La4Ru4AlGa (space group C2), -1.2% biaxial strain in the (100) plane
functional: HSE06
volume per atom: 21.8 A^3/atom

ICl3 (iodine(III) chloride) (space group P-1)
functional: r2SCAN+D3(BJ)
volume per atom: 29.9 A^3/atom
experiment: volume 29.24 Å³/atom (123 K, diffraction)

ZrMo2Si3C6 (space group P3m1)
functional: r2SCAN
N(E) within ~0.4 eV of EF: 0.307 states/eV per atom

Hg2MgSTe2 (space group I-4m2), +0.5% biaxial strain in the (110) plane
functional: r2SCAN
E_strain: 0.181 meV per atom
mean biaxial stress (tension positive): 0.199 GPa